Calculated properties

Task: estimate the GGA-PBE result for La3ScGe4Si4 (C222) (remark: doubtful: the cell and its end members may not have kept one structure).
Answer: energy relative to the composition-weighted average of LaGeSi and ScGeSi in their I-4m2 forms 26.71 meV per atom

Q: What does r²SCAN give for the (001) facet of Ge₆HfTa₂ (C222) (20.5 Å thick layer)?
A: The ⟨dNN⟩ is 2.670 Å, the film thickness measured between the outermost atomic centers is 18.54 Å and the smallest interatomic separation is 2.580 Å.

Task: estimate the r²SCAN result for the point defect V_Ti (q = 0) (site 1 of 3) in NbRu₆Ti₅ (I4/mmm) (supercell size: 24 atoms).
Answer: mean outward relaxation of the nearest neighbours around the defect 0.015 Å and largest host-atom relaxation distance 0.117 Å

Task: estimate the GGA-PBE result for As substituting for Sn in Pt6GaSn (P4/mmm) (1 in 4).
Answer: density of states within about 0.4 eV of the Fermi energy 0.442 states/eV per atom

Task: estimate the PBE+D3(BJ) result for an ultrathin sheet of GaInSeTe (R3m) (2 ML) (remark: doubtful).
Answer: VBM depth below vacuum 5.20 eV

Task: estimate the CHGNet 0.3.0 (machine-learned potential) result for Ca₂S₃SeZn₂ (P3m1).
Answer: volume 26.3 Å3/atom

Q: What does GGA-PBE give for the (11-20) facet of Ni₂SiTeY₂ (R3m) (6.4 Å thick layer)?
A: The work function is 3.40 eV.

Q: What does GGA-PBEsol give for the point defect V_Mg (q = 0) in magnesium tantalate (Pmn2₁) (supercell size: 36 atoms)?
A: The net spin magnetic moment per cell is 2 μ_B and the max. atomic spin moment ms is 0.233 μ_B.

Task: estimate the GGA-PBEsol result for the (11-20) facet of bismuth antimonide (R3m) (6.7 Å thick layer).
Answer: VBM depth below vacuum 4.53 eV

Task: estimate the HSE06@PBE result for the (10-10) facet of wurtzite lithium chloride (13.6 Å thick layer).
Answer: calculated direct gap Eg,dir 7.014 eV
In the lab, bulk LiCl (Fm-3m) shows a band gap of 9.4 eV.

Q: What does PBE+D3(BJ) give for Pt₂SSeTe₂ (P3m1)?
A: The energy relative to the composition-weighted average of PtSTe and PtSeTe in their P-3m1 forms is 2.202 meV per atom.

Task: estimate the GGA-PBE result for the (11-20) surface of PtAuIn4 (R-3m) (7.0 Å film) (remark: doubtful).
Answer: density of states within about 0.2 eV of the Fermi energy 0.442 states/eV per atom

Task: estimate the r²SCAN result for the (001) facet of rock-salt lithium bromide (13.8 Å thick layer).
Answer: electron affinity (EA) 1.18 eV

Q: What does GGA-PBE give for disilicon dinitride oxide (Cmc2₁)?
A: The ΔHf is -1.63 eV per atom.
In experiments on it, the formation enthalpy is -887.5 kJ/mol (sinoite, 298.15 K).

Task: estimate the GGA-PBEsol result for the (110) facet of CuAu-type BiNa (14.4 Å thick layer).
Answer: work function 3.17 eV

Task: estimate the GGA-PBEsol result for La₂MgO₆Ti (R-3).
Answer: a 5.573 Å, lattice parameter c 13.36 Å, crystallographic density Dx 6.181 g/cc, ⟨dNN⟩ 2.046 Å and smallest interatomic separation 1.949 Å

Task: estimate the GGA-PBEsol result for the (11-20) surface of WC-type MoN (P-6m2) (10.0 Å film).
Answer: surface energy σ 2.25 J/m2

Q: What does GGA-PBE give for GeMg₂O₆Ti (R3)?
A: The hole effective mass (harmonic mean over directions) is 1.643 mₑ, the energy relative to the composition-weighted average of MgTiO₃ and MgGeO₃ in their R-3 forms is 25.09 meV per atom and the ω_max(Γ) of the simulation cell is 680.9 cm^-1.

Q: What does GGA-PBEsol give for a neutral Sn vacancy in RbSn2AsBr2 (P-6m2) (24-atom cell, from the pure elements)?
A: The formation energy is 0.22 eV.

Q: What does GGA-PBEsol give for the (001) facet of η-diiron carbide (5.6 Å thick layer)?
A: The total magnetic moment per atom is 1.21 μB per atom.

Q: What does GGA-PBEsol give for the point defect Li_Mg (13-fold site) in AlMg (P2/m) (16.7% Li-doped)?
A: The a is 5.142 Å, the b lattice parameter is 2.992 Å, the lattice parameter c is 7.464 Å, the mean dopant-site bond length (CN = 13) is 3.058 Å and the lattice volume change on a per-atom basis is -3.237 %.

Task: estimate the GGA-PBEsol result for the point defect Sb_Si (next to 2 As and 2 P) in As₃Be₂PSi₂ (Pm) (site fraction 1/8).
Answer: density of states within about 0.4 eV of the Fermi energy 0.115 states/eV per atom

Task: estimate the AM05 result for MgO₃Zn₂ (Cm).
Answer: ΔHf -1.80 eV per atom

Task: estimate the GGA-PBEsol result for the (11-20) facet of ferroelectric lithium tantalate (R3c) (7.8 Å thick layer).
Answer: VBM depth below vacuum 7.05 eV